compound	symmetry	theory	atomic volume [Å³/atom]	lab value
titanium(IV) oxide-OI	-	HSE06	9.5	volume 10.72 Å³/atom (diffraction)
In4ON3	P-43m	r2SCAN+rVV10	15.8	-